Computed values

With r2SCAN, we obtain for Nb4AuC2Sb (space group No. 187) a volume of 15.5 Å³ per atom.
With r2SCAN, we obtain for SrAu4Si2 (space group No. 65) a volume of 19.4 Å³ per atom.
With r2SCAN+U, we obtain for KNa2Ni2O4 (space group No. 14) a volume of 13.8 Å³ per atom.
Calculations on PtCu2AuZn4 (space group No. 25) with r2SCAN yield a volume of 13.8 Å³ per atom.
Measurements on Sc(OH)Br2·5H2O (P-1) find a volume of 11.71 Å³/atom (293 K, diffraction). With r2SCAN+rVV10, we obtain for Sc(OH)Br2·5H2O (space group No. 2) a volume of 11.2 Å³ per atom.
Measurements on C11H6AgNO4 (P-1) find a volume of 10.33 Å³/atom (293 K, diffraction). With r2SCAN+rVV10, we obtain for C11H6AgNO4 (space group No. 2) a volume of 9.8 Å³ per atom.
Calculations on TmSCl (space group No. 59) with r2SCAN+rVV10 yield a volume of 25.4 Å³ per atom.
With r2SCAN, we obtain for Sc9Mg5Ni4 (space group No. 123) a volume of 20.1 Å³ per atom.
With r2SCAN, we obtain for Ba2Pd3Sn (space group No. 166) a volume of 23.8 Å³ per atom.
With r2SCAN, we obtain for ScTiIr (space group No. 189) a volume of 18.1 Å³ per atom.
Calculations on Sc7CI12 (space group No. 146) with r2SCAN+rVV10 yield a volume of 31.0 Å³ per atom.
Calculations on Y2AtCl2 (space group No. 12) with r2SCAN+rVV10 yield a volume of 29.1 Å³ per atom.